Computed values

When AgYTe₂ (space group R3m) is calculated with r2SCAN+D3(BJ) (remark: without LO-TO splitting), the maximum zone-center phonon frequency (no LO-TO splitting) is 216 cm⁻¹.
We ran PBEsol on SiGe₃ (space group R3m) (+1.5% equibiaxial strain in (0001)) (remark: without LO-TO splitting) and found that its maximum zone-center phonon frequency (no LO-TO splitting) is 389 cm⁻¹.
When Sc₂SeS (space group R-3m) is calculated with MACE-MPA-0 (machine-learned potential) (remark: without LO-TO splitting), the maximum zone-center phonon frequency (no LO-TO splitting) is 317 cm⁻¹.
When Mg₂H₂O₃ (space group P-3m1) (uniaxial strain ε = -3% along [11-20]) is calculated with r2SCAN+D3(BJ) (remark: without LO-TO splitting), the maximum zone-center phonon frequency (no LO-TO splitting) is 3896 cm⁻¹.
We ran HSE06 on Fr₂CuAgTiTe₄ (space group C222) (remark: without LO-TO splitting) and found that its maximum zone-center phonon frequency (no LO-TO splitting) is 286 cm⁻¹.
When Nb₂MoRu (space group P4/mmm) is calculated with vdW-DF2 (remark: without LO-TO splitting), the maximum zone-center phonon frequency (no LO-TO splitting) is 227 cm⁻¹.
We ran HSE06 on Ti2Rh2Co3Ni (space group Fmmm) (remark: without LO-TO splitting) and found that its maximum zone-center phonon frequency (no LO-TO splitting) is 309 cm⁻¹.
We ran MACE-MPA-0 (machine-learned potential) on CaPbO₂S (space group P4mm) (remark: without LO-TO splitting) and found that its maximum zone-center phonon frequency (no LO-TO splitting) is 406 cm⁻¹.
When Zn2TiO4 (space group Imma) is calculated with r2SCAN (remark: without LO-TO splitting), the maximum zone-center phonon frequency (no LO-TO splitting) is 688 cm⁻¹. Experiment gives Zn2TiO4 (alloy, Fd-3m) a highest zone-centre phonon of 721 cm⁻¹ (295 K, polarized Raman).
When Cu₂SiS₃ (space group Cmc2₁) (-1% equibiaxial strain in (001)) is calculated with PBEsol (remark: without LO-TO splitting), the maximum zone-center phonon frequency (no LO-TO splitting) is 552 cm⁻¹.
We ran HSE06 on Ru₂PtPd (space group P4/mmm) (constrained to the Fe₂PtPd lattice) (remark: without LO-TO splitting) and found that its maximum zone-center phonon frequency (no LO-TO splitting) is 211 cm⁻¹.
When InGaP2 (space group Cmmm) is calculated with r2SCAN (remark: without LO-TO splitting), the maximum zone-center phonon frequency (no LO-TO splitting) is 379 cm⁻¹. In the lab, InGaP2 (alloy, F-43m) shows a highest zone-centre phonon of 372 cm⁻¹ (infrared transmission).
When RhBr₃ (space group C2/m) (4 GPa) is calculated with HSE06+D3 (remark: without LO-TO splitting), the maximum zone-center phonon frequency (no LO-TO splitting) is 282 cm⁻¹.
We ran PBEsol on BaPbCdO₂Cl₂ (space group Cm) (remark: without LO-TO splitting) and found that its maximum zone-center phonon frequency (no LO-TO splitting) is 525 cm⁻¹.
When InAl₃Sb₄ (space group P-4m2) is calculated with PBEsol (remark: without LO-TO splitting), the maximum zone-center phonon frequency (no LO-TO splitting) is 326 cm⁻¹.
When BeZnSe₂ (space group P3m1) (uniaxial strain ε = -4.5% along [0001]) is calculated with PBEsol (remark: without LO-TO splitting), the maximum zone-center phonon frequency (no LO-TO splitting) is 534 cm⁻¹.
When RbNa₂P (space group Pmmn) (constrained to the CsNa₂P lattice) is calculated with PBEsol (remark: without LO-TO splitting), the maximum zone-center phonon frequency (no LO-TO splitting) is 218 cm⁻¹.
When TaSi (space group Pnma) is calculated with HSE06 (remark: without LO-TO splitting), the maximum zone-center phonon frequency (no LO-TO splitting) is 449 cm⁻¹.
We ran HSE06 on hexagonal Gd2O3 (space group P-3m1) (remark: without LO-TO splitting) and found that its maximum zone-center phonon frequency (no LO-TO splitting) is 479 cm⁻¹. When Gd2O3 (Ia-3) is measured, the highest zone-centre phonon is 569 cm⁻¹ (powder, Raman).
We ran r2SCAN on GeSnSTe (space group C2/m) (remark: without LO-TO splitting) and found that its maximum zone-center phonon frequency (no LO-TO splitting) is 209 cm⁻¹.
We ran MACE-MPA-0 (machine-learned potential) on ScInSe₂ (space group P6₃/mmc) (remark: without LO-TO splitting) and found that its maximum zone-center phonon frequency (no LO-TO splitting) is 267 cm⁻¹.
We ran rVV10 on Mg₂Al₂Te₄Se (space group P-3m1) (uniaxial strain ε = -0.5% along [1-100]) (remark: without LO-TO splitting) and found that its maximum zone-center phonon frequency (no LO-TO splitting) is 390 cm⁻¹.
When YRhPdIn (space group F-43m) is calculated with r2SCAN (remark: without LO-TO splitting), the maximum zone-center phonon frequency (no LO-TO splitting) is 180 cm⁻¹.
We ran HSE06 on PdPt₃ (space group I4/mmm) (remark: without LO-TO splitting) and found that its maximum zone-center phonon frequency (no LO-TO splitting) is 207 cm⁻¹.